crystal, space group, case, theory, remark, result, measured
SrCa5O6, C2/m, -, PBEsol, -, hole conductivity effective mass (directional harmonic mean) 0.824 m₀; G_VRH 74.78 GPa; E_Hill 183.1 GPa; VRH Poisson's ratio 0.224; longitudinal wave speed cL in a polycrystal 7.469 km s⁻¹; transverse elastic wave velocity in the polycrystal 4.453 km s⁻¹, -
Mg2ZnCdSe4, I-4, -, vdW-DF-C09, -, frequency of the lowest Γ-point optical mode (negative values denote imaginary frequencies) 51.09 1/cm, -
ordered Cd₀.₂₅Zn₀.₇₅Se₀.₂₅Te₀.₇₅, No. 25, -, r²SCAN, -, theoretical density 5.591 g/cm^3; mean nearest-neighbor separation 2.579 Å; cell parameter a 4.331 Å; b-axis length 8.620 Å; c 6.128 Å; mean distance d_avg of the 4 nearest atoms from the Cd site 2.738 Å, -
ordered Ti₃Al₀.₅Ga₀.₅C, No. 225, -, PBEsol, -, atomic volume 14.1 Å3/atom, -
GaAl4N5, Immm, at 3 GPa, GW (G0W0@r²SCAN), -, calculated Eg^dir 5.314 eV, -
Al₃Cu₄Ti, No. 139, -, rVV10, -, density of electronic states g(E) within roughly 0.2 eV on either side of the Fermi level 0.625 states/eV per atom, -
Pt3Al, I4/mcm, -, optPBE-vdW, -, calculated band gap Eg 0.00 eV, -
InCuNi, No. 74, keeping the NiAuIn lattice, PBEsol, -, density of electronic states g(E) within roughly 0.2 eV on either side of the Fermi level 0.450 states/eV per atom; largest local spin magnetic moment μ_spin 0.000 μB; orientationally averaged unscreened plasma frequency 3.283 eV; mean ρ0 × λ over crystal directions 21.03 10⁻¹⁶ Ω m², -
K4Pb2S2TeSe, Pm, -, PBEsol, -, hole conductivity effective mass (directional harmonic mean) 0.699 m₀; G_VRH 6.85 GPa; E_Hill 17.70 GPa; maximum zone-centre vibrational frequency of the computational cell 284.9 1/cm; mixing energy relative to K₂PbSSe and K₂PbSTe in the P21/m structure 1.818 meV atom⁻¹; VRH Poisson's ratio 0.292, -
Li₂AuZr, No. 25, -, PBEsol, -, bulk modulus K 41 GPa, -
AlSnKF₆, No. 1, -, PBEsol, doubtful, hole conductivity effective mass (directional harmonic mean) 2.147 m₀, -
SnCsCl₂Br, No. 8, -, SOGGA, -, calculated band gap Eg 1.02 eV, "SnCsCl2Br (alloy, Pm-3m): band gap = 2.42 eV (diffuse reflectance)"
stibnite antimony trisulfide, No. 62, -, HSE06+D3, -, cell parameter a 11.55 Å; b-axis length 3.811 Å; c 11.19 Å; theoretical density 4.581 g/cm^3; mean nearest-neighbor separation 2.485 Å; shortest Sb nearest-neighbour distance 2.447 Å, "a = 11.299, b = 3.831, c = 11.227 Å (diffraction, on the paper's own axes), density = 4.562 g/cm³ (orthorhombic, 298 K)"
Cu₃SrO₄, No. 123, -, SevenNet-l3i5 (machine-learned potential), -, bulk modulus K 83 GPa, -
InLaS₂, No. 194, -, mBEEF, doubtful: it includes the strain energy of another functional's geometry, E_form -1.58 eV/atom, -
Fe₂MnGd₂, No. 71, at 5 GPa, PET-OMat-S (machine-learned potential), -, atomic volume 17.3 Å3/atom, -
ZrRb₂Cl₂I₄, No. 12, -, rMS-RPBEl, -, hole conductivity effective mass (directional harmonic mean) 1.463 m₀, -
Co3Ge, Pm-3m, -, LDA, -, density of electronic states g(E) within roughly 0.4 eV on either side of the Fermi level 1.492 states/eV per atom; spin polarization P close to the Fermi level -64.30 %; largest local spin magnetic moment μ_spin 1.048 μB, -
Ca3AlGa2Si2NbO14, C2, -, r²SCAN, doubtful, hole conductivity effective mass (directional harmonic mean) 3.517 m₀, -
LaCa₂O₃, No. 164, -, PBEsol, -, atomic volume 14.5 Å3/atom, -
Al₈CoTi₂, No. 123, -, HISS+SOC, -, calculated band gap Eg 0.00 eV, -
AgSrO₂, No. 65, -, MACE-MPA-0 (machine-learned potential), -, atomic volume 16.0 Å3/atom, -
AuMgCsSe₂, No. 67, -, HSE06+BSE, -, n at 589 nm including e–h interaction 2.489, -
AgAuI2, P63/mmc, -, PBEsol, doubtful, mean electronic dielectric constant ε∞ 5.789; directionally averaged long-wavelength refractive index 2.406, -
Pt₈Zr, No. 139, -, PBEsol, without LO-TO splitting, highest optical phonon frequency at Γ 213 1/cm, -
Pd₃CaGe, No. 99, -, r²SCAN+D3(BJ)-ATM, -, ρλ along the c-axis 16.48 10⁻¹⁶ Ω m², -
rubidium hydride, No. 194, -, r²SCAN, -, static k value 6.8, -
ThCdNa₂Te₄, No. 10, -, HSE06, -, calculated Eg^dir 1.640 eV, -
CaAl2S4, Cccm, -, r²SCAN, -, theoretical density 2.395 g/cm^3; mean nearest-neighbor separation 2.358 Å; cell parameter a 5.939 Å; b-axis length 10.19 Å; c 10.19 Å; mean distance d_avg of the 4 nearest atoms from the Al site 2.262 Å, -
In4NSb3, Pmm2, -, r²SCAN, -, atomic volume 29.1 Å3/atom, -
W2Si, P-3m1, -, r²SCAN, -, E_form 0.23 eV/atom, -
TiAg₂Se₃, No. 44, -, PBE0+SOC, -, calculated Eg^dir 2.600 eV, -